{"formula": "Hf₄Nb₂O₁₃", "sg": "Ima2, No. 46", "xc": "hybrid DFT (HSE06)", "theoretical E_gap [eV]": 3.56}
{"formula": "CuF₈Mn₂Na", "sg": "P1̄, No. 2", "xc": "DFT (r2SCAN)", "theoretical E_g^dir [eV]": 0.70}
{"formula": "VCrC2", "sg": "P63/mmc", "xc": "DFT (r2SCAN)", "formation enthalpy [eV atom⁻¹]": -0.16}
{"formula": "Se₃Ta", "sg": "P2₁/m, No. 11", "xc": "r2SCAN+rVV10", "formation enthalpy [eV atom⁻¹]": -0.76}
{"formula": "AlNb₂V", "sg": "P4₂/mmc, No. 131", "xc": "DFT (r2SCAN)", "theoretical density [g/cm3]": 6.61, "energy above the lowest-energy combination of other phases [meV/atom]": 85, "cohesive energy (E_coh) [eV atom⁻¹]": 5.46, "density of states at the Fermi energy [per eV per atom]": 1.08}
{"formula": "CrI₂", "sg": "Pmmn, No. 59", "xc": "DFT (PBE)", "formation enthalpy [eV atom⁻¹]": -0.29, "measured": "CrI2 (phase not stated): formation enthalpy -158.2 kJ/mol (298 K)"}
{"formula": "BiCl₆Cs₃", "sg": "R3̄c, No. 167", "xc": "r2SCAN+rVV10", "net magnetization [μB/atom]": 0.00}
{"formula": "I₆MnRe", "sg": "P3̄1m, No. 162", "xc": "r2SCAN+U+rVV10", "theoretical density [g/cm3]": 5.70, "energy above the lowest-energy combination of other phases [meV/atom]": 39}
{"formula": "EuPbSe₂", "sg": "P4/mmm, No. 123", "xc": "DFT (r2SCAN)", "net magnetization [μB/atom]": 0.00}
{"formula": "cubic BaSnO3", "sg": "Pm-3m", "xc": "r2SCANh", "V/N [Å³ per atom]": 14.0, "measured": "volume 13.87 Å³/atom (diffraction)"}
{"formula": "AgHgSeTeTl", "sg": "Pnma, No. 62", "case": "no spin", "xc": "r2SCAN+rVV10", "bulk elastic modulus [GPa]": 40}
{"formula": "CeO₆PaSc", "sg": "Imm2, No. 44", "xc": "r2SCAN+U", "net magnetization [μB/atom]": 0.00}